DFT (PBE) run on V₂HfH₄ [I4₁/a, #88] finished: energy of formation = -0.30 eV per atom
diffusion Monte Carlo on cohesion (with LDA's fixed nodes) run on LaBr2F [P63/mmc] finished: cohesive energy by diffusion Monte Carlo = 5.17 eV per atom
DFT (PBE) run on phosphorus (P) [I4̄3d, #220] finished: density = 3.03 g/cm³, energy above competing phases = 484 meV/atom, cohesive energy = 3.03 eV/atom, states at Fermi level = 0.60 per eV per atom [measured: P (P4 (white), I-43m): cohesive energy = 3.261 eV per atom (atomisation enthalpy); P (phase not stated): density = 1.8 g/cm³ (293 K, lower of two allotrope values)]
r2SCAN meta-GGA run on CoW [P4/mmm, #123] finished: net moment = 0.00 μB per atom
HSE06 under pressure (with r²SCAN's cells and pressures) run on orthorhombic dicalcium stannide finished: HSE06 gap's slope with the logarithm of the volume = 4.47 eV, least direct HSE06 gap's slope with the logarithm of the volume = 4.47 eV
r²SCAN+U run on SrY2O4 [Cmcm] finished: volume = 14.9 Å³ per atom [measured: SrY2O4 (Pnma): volume = 14.58 Å³/atom (diffraction)]
r2SCAN meta-GGA run on Fe₄HfGe₂ [Pnnm, #58] finished: theoretical band gap = 0.00 eV
DFT (PBE) run on BiRhGd [Pnma, #62] finished: largest atomic moment = 6.93 μB, magnetisation = 0.00 T, size of the spin polarisation at Fermi level = 0.0 %, lead of parallel spins over the best other order = -5 meV per magnetic atom
r2SCAN meta-GGA run on KInGe2O6 [C2/c] finished: net moment = 0.00 μB per atom
r²SCAN+rVV10 run on BeNi₂Mg₄ [I4/mmm, #139] finished: volume = 16.9 Å³ per atom
DFT (PBE) run on Ir₁₅V₂Zr₃ [P4/mmm, #123] finished: density = 17.95 g/cm³, energy above competing phases = 7 meV/atom, cohesive energy = 7.61 eV/atom, states at Fermi level = 0.58 per eV per atom
HSE06 hybrid DFT run on PdBaO₂ [Cmcm, #63] finished: theoretical least direct gap = 2.43 eV, density = 6.64 g/cm³
r2SCAN meta-GGA run on La2NiMn5O12 [Immm] finished: largest atomic moment = 3.37 μB, magnetisation = 0.90 T, size of the spin polarisation at Fermi level = 100 %, lead of parallel spins over the best other order = -25 meV per magnetic atom
DFT (PBE) run on inverse spinel FeMn₂O₄ [Imma, #74] finished: density = 5.04 g/cm³, energy above competing phases = 47 meV/atom, cohesive energy = 5.06 eV/atom, states at Fermi level = 0.33 per eV per atom
r²SCAN with spin-orbit coupling in second variation run on WCrF₆ [C2/m, #12] finished: orbital moment of the most magnetic atom in r2SCAN = -0.013 μB
r2SCAN meta-GGA run on ReHf [Pm3̄m, #221] finished: density = 17.45 g/cm³, energy above competing phases = 16 meV/atom, cohesive energy = 7.29 eV/atom, states at Fermi level = 0.66 per eV per atom